DFT results

- SiO2 [Pna21], +1.6% uniaxial strain along [001], other dimensions held: DFT-PBEsol (remark: without LO-TO splitting) highest Γ-point phonon frequency 1180 cm⁻¹ [experiment: unstrained SiO2 (P42/mnm): highest zone-centre phonon = 966.2 cm⁻¹ (Raman)]